A15 Mo₃Si [Pm3̄n] was studied in PBEsol, where its V/N equals 14.4 Å^3/atom. Experiment gives it a volume of 14.61 Å³/atom (diffraction). SrZnIn₂Pb [I4mm] was studied in r2SCAN, where its V/N equals 27.6 Å^3/atom. Zn₂SnPbPBi₂Sb [P1] (1 + 1 superlattice) was studied in PET-OMat-S (machine-learned potential), where its V/N equals 32.3 Å^3/atom. B11 TiAu [P4/nmm] was studied in r2SCAN, where its V/N equals 16.9 Å^3/atom. Measurements on TiAu (Pm-3m) find a volume of 17.23 Å³/atom (diffraction). Ag4Pb2Se3S3 [Cm] (2 + 2 superlattice) was studied in PBEsol, where its V/N equals 26.2 Å^3/atom. Within SOGGA, TaVIr₂ [P4/mmm] (3 + 3 superlattice) is found to have a V/N of 14.4 Å^3/atom. Within HSE06, MoWN₄ [P6̄m2] (2 + 2 superlattice) is found to have a V/N of 9.3 Å^3/atom. Within PET-OMat-S (machine-learned potential), VPt₄ [I4/m] is found to have a V/N of 15.0 Å^3/atom. BaSrFeRuO₆ [R3̄m] (2 + 2 superlattice) was studied in PET-OMat-S (machine-learned potential), where its V/N equals 12.8 Å^3/atom. LaCuHg₂ [Cmcm] was studied in PET-MAD-S 1.6 (machine-learned potential), where its V/N equals 23.4 Å^3/atom. Within r2SCAN, Nb₆InSn [P4̄m2] (2 + 2 superlattice) is found to have a V/N of 18.7 Å^3/atom. Within MS-PBEl, TaWAs₂ [Pmc2₁] (1 + 1 superlattice) is found to have a V/N of 16.8 Å^3/atom. Within r2SCAN, WCo [Pmma] is found to have a V/N of 12.9 Å^3/atom. Ti₈CoIr [P4/m] (1 + 1 superlattice) was studied in MACE-MPA-0 (machine-learned potential), where its V/N equals 15.7 Å^3/atom. AlGaS₂Te [Pmm2] (2 + 2 superlattice) was studied in PET-OMat-S (machine-learned potential), where its V/N equals 26.6 Å^3/atom. Within HSE06+D3(BJ), LiTlBr₄ [C2/m] is found to have a V/N of 26.9 Å^3/atom. Within r2SCAN, Ti₂ON [P4/mmm] is found to have a V/N of 9.6 Å^3/atom. Within r2SCAN, ScRh₂NiB [P4/mmm] is found to have a V/N of 13.0 Å^3/atom. Within r2SCAN, Hf₂Ge [I4/mcm] is found to have a V/N of 19.1 Å^3/atom. Within PBEsol, YLuAg₂Te₄ [P3̄m1] (1 + 1 superlattice) is found to have a V/N of 26.9 Å^3/atom. Within EAM (force field), Co₃Ni₃Pt₂ [Pmmn] (2 + 2 superlattice) is found to have a V/N of 11.7 Å^3/atom. In₂H₂SeS [P1̄] (2 + 2 superlattice) was studied in rev-vdW-DF2, where its V/N equals 24.0 Å^3/atom. NbZnCd₂ [P4/mmm] was studied in PET-OMat-S (machine-learned potential), where its V/N equals 18.6 Å^3/atom. MgAu₂Ga [P6₃/mmc] was studied in PET-OMAD-S (machine-learned potential), where its V/N equals 17.8 Å^3/atom. In experiments on MgAu2Ga (P63/mmc), the volume is 17.91 Å³/atom (297 K, diffraction).